orthorhombic SrAgIn₃ in Cmcm was studied in DFT-r2SCAN, where its plasma frequency equals 5.00 eV, its √⟨v_F²⟩ equals 8.41 ×10⁵ m/s, its resistivity–mean free path product (ρλ) equals 17.5 ×10⁻¹⁶ Ω m², its ωp,min equals 4.49 eV, its maximum plasma frequency equals 5.35 eV and its ρλ along the most favorable axis equals 15.4 ×10⁻¹⁶ Ω m².

Within DFT-r2SCAN, orthorhombic NbMnCoPt in Pmmm is found to have a niobium site moment of -0.75 Bohr magnetons, a manganese site moment of 3.15 Bohr magnetons and a cobalt site moment of 0.93 Bohr magnetons.

rhombohedral PdVS₂ in R3m was studied in DFT-r2SCAN, where its mean atoms-in-molecules (AIM) charge on Pd equals 0.22 e, its mean atoms-in-molecules (AIM) charge on V equals 1.43 e and its mean atoms-in-molecules (AIM) charge on S equals -0.83 e.

monoclinic C₅H₁₀Cl₂O₂ in Cc was studied in r2SCAN+rVV10, where its volume equals 9.5 Å3/atom. As measured, C5H10Cl2O2 (Cc) has a volume of 10.11 Å³/atom (140 K, diffraction).

Within DFT-r2SCAN, tetragonal HfPdPtAu in I-4m2 is found to have a plasma frequency of 4.76 eV, a √⟨v_F²⟩ of 7.19 ×10⁵ m/s, a resistivity–mean free path product (ρλ) of 16.1 ×10⁻¹⁶ Ω m², an ωp,min of 4.36 eV, a maximum plasma frequency of 5.49 eV and a ρλ along the most favorable axis of 12.2 ×10⁻¹⁶ Ω m².

Within DFT-r2SCAN, tetragonal Lu₂CoGa₈ in P4/mmm is found to have an intensity reflection coefficient at 450 nm of 62 %, an intensity reflection coefficient at 550 nm of 63 %, an intensity reflection coefficient at 633 nm of 63 % and an intensity reflection coefficient at 650 nm of 63 %.

Within DFT-r2SCAN, triclinic MnNpO₄(OH)₂ in P-1 is found to have a net magnetic moment μ of 0.40 μ_B/atom.

tetragonal Cu₂Ga₃Al in P-4m2 was studied in DFT-r2SCAN, where its modulus of rigidity (G) equals 42.5 GPa, its Young's modulus of elasticity equals 111 GPa, its ν equals 0.31, its ρ equals 6.40 g/cm^3, its modulus of hydrostatic compression equals 97.2 GPa and its universal anisotropy equals 0.51.

Within DFT-r2SCAN, NbFe2Ru in F-43m is found to have a niobium site moment of -0.37 Bohr magnetons and a ruthenium site moment of 0.61 Bohr magnetons.

BaCaPt2Zn2 in P-3m1 was studied in DFT-r2SCAN, where its intensity reflection coefficient at 450 nm equals 48 %, its intensity reflection coefficient at 550 nm equals 54 %, its intensity reflection coefficient at 633 nm equals 53 % and its intensity reflection coefficient at 650 nm equals 53 %.

monoclinic C₈H₇KO₂S in P2₁/c was studied in r2SCAN+rVV10, where its volume equals 11.0 Å3/atom.

tetragonal Yb₂CdGe₂ in P4/mbm was studied in DFT-r2SCAN, where its imaginary part of the interband dielectric function at 3 eV equals 17 and its imaginary part of the interband dielectric function at 5 eV equals 7.6.

Within DFT-r2SCAN, Hf4TaFe5 in P4/mmm is found to have a Ta-site Vzz of -4.55 ×10²¹ V/m², an EFG asymmetry parameter η at the Ta site of 0.29, a Ta quadrupolar coupling constant CQ (absolute value) of 349 MHz and a highest NQR transition frequency for Ta of 74.1 MHz.

Within r2SCAN+rVV10, monoclinic AgBi₂GeTe₄ in P2/m is found to have a calculated SOC-corrected band gap of 0.00 eV.

hexagonal BaPdTe in P6₃/mmc was studied in r2SCAN+rVV10 shifted to the HSE06 gap, where its calculated absorption onset relative to the band gap equals 0.21 eV, its direct absorption edge (α = 10 μm⁻¹) equals 2.07 eV, its α at 589 nm (direct transitions only) equals 11 per μm and its ideal solar cell efficiency η (thickness L = 0.5 μm, direct absorption) equals 17.4 %.

tetragonal Nb₂Mo₃ in I4/mmm was studied in DFT-r2SCAN, where its heat of formation equals -0.13 eV/atom.

Within r2SCAN shifted to the HSE06 gap, monoclinic Na₃LiPa₂S₆ in C2/m is found to have an index of refraction at 589 nm for light polarized perpendicular to the ab-plane of 2.23, a nb(589 nm) of 2.40 and a RI at 589 nm (along a) of 2.40.

Within DFT-r2SCAN, tetragonal Ba₂ScPd₄Sb₃ in P-4m2 is found to have a Ba-site Vzz of 4.71 ×10²¹ V/m², an EFG asymmetry parameter η at the Ba site of 0.03, a Ba quadrupolar coupling constant CQ (absolute value) of 26.9 MHz, a highest NQR transition frequency for Ba of 13.4 MHz, a Sc-site Vzz of 3.56 ×10²¹ V/m² and an EFG asymmetry parameter η at the Sc site of 0.00.

C14 Laves phase TmTc₂ was studied in DFT-r2SCAN, where its σ_abs/V for a small spherical nanoparticle in water at λ = 400–700 nm equals 12 μm²/μm³ and its σ_abs/V for a small spherical nanoparticle in water at λ = 700–1350 nm equals 3.0 μm²/μm³.

Within DFT-r2SCAN, rhombohedral Sc₄RhPd₂Zn in R-3m is found to have a σ_abs/V for a small spherical nanoparticle in water at λ = 400–700 nm of 26 μm²/μm³ and a σ_abs/V for a small spherical nanoparticle in water at λ = 700–1350 nm of 7.0 μm²/μm³.

rhombohedral NaLiPb₂Cl₆ in R3 was studied in r2SCAN+rVV10, where its VB1–VB2 splitting equals 0.12 eV.

Within DFT-r2SCAN, rhombohedral Ra₂AmB₆O₁₂ in R-3 is found to have a Ra-site Vzz of 26.1 ×10²¹ V/m², an EFG asymmetry parameter η at the Ra site of 0.00, a B-site Vzz of 2.51 ×10²¹ V/m², an EFG asymmetry parameter η at the B site of 0.64, a B quadrupolar coupling constant CQ (absolute value) of 2.46 MHz and a highest NQR transition frequency for B of 1.31 MHz.

Within DFT-r2SCAN, tetragonal Li₂Ti₂CoRhSn₂ in P-4m2 is found to have an average electron effective mass of 3.40 m_e.

Within DFT-HSE06, orthorhombic Sn₂Te₃ in Pnma is found to have a calculated Eg (direct) of 0.57 eV, a calculated SOC-corrected band gap of 0.38 eV and a calculated direct band gap with SOC of 0.56 eV.

GaCrSe3 in Cmc21 was studied in r2SCAN+rVV10, where its volume equals 22.3 Å3/atom. As measured, GaCrSe3 (Pnma) has a volume of 23.41 Å³/atom (diffraction).

Within r2SCAN+rVV10, triclinic C₁₇H₁₄N₄OS in P-1 is found to have a dNN(C–H) of 1.08 angstrom, a dNN(C–O) of 1.22 angstrom, a dNN(C–N) of 1.29 angstrom, a first-neighbor distance r(C–C) of 1.38 angstrom and a dNN(C–S) of 1.76 angstrom.

Within DFT-r2SCAN, orthorhombic Mg₆Rh₅In in Immm is found to have a plasma frequency of 4.19 eV, a √⟨v_F²⟩ of 6.65 ×10⁵ m/s, a resistivity–mean free path product (ρλ) of 20.2 ×10⁻¹⁶ Ω m², an ωp,min of 3.78 eV, a maximum plasma frequency of 4.58 eV and a ρλ along the most favorable axis of 17.6 ×10⁻¹⁶ Ω m².

tetragonal Cu₃SiS₄ in I-42m was studied in DFT-r2SCAN, where its plasma frequency equals 2.54 eV, its √⟨v_F²⟩ equals 2.20 ×10⁵ m/s, its resistivity–mean free path product (ρλ) equals 18.7 ×10⁻¹⁶ Ω m², its ωp,min equals 2.44 eV, its maximum plasma frequency equals 2.58 eV and its ρλ along the most favorable axis equals 16.8 ×10⁻¹⁶ Ω m².

Within DFT-r2SCAN, tetragonal Zr₂Rh₅ZnB₂ in P4/mbm is found to have a dNN(Rh–B) of 2.21 angstrom, a dNN(Zr–B) of 2.61 angstrom and a dNN(Rh–Zn) of 2.63 angstrom.

triclinic BaCu₂(PO₄)₂ in P-1 was studied in DFT-HSE06, where its max. abs. magnetic moment per Cu atom (within atomic spheres) equals 0.77 Bohr magnetons.

tetragonal MgRhAl₅ in P4/mmm was studied in DFT-r2SCAN (remark: metallic, and in good metals electrons carry most of the heat), where its ratio of bulk to shear moduli (K/G) equals 2.32, its vl equals 6.47 km/s, its transverse acoustic velocity equals 3.38 km/s, its mean sound velocity vm equals 3.78 km/s, its ΘD equals 440 K and its amorphous limit of the lattice thermal conductivity equals 1.1 W/m·K.

orthorhombic Sr₃Rh₂O₇ in Ccce was studied in DFT-r2SCAN, where its number of electrons in occupied 4d states per Rh atom equals 7.0, its centroid of the occupied Rh 4d PDOS (EF = 0) equals -3.56 eV, its number of electrons in occupied 2p states per O atom equals 5.1 and its centroid of the occupied O 2p PDOS (EF = 0) equals -3.24 eV.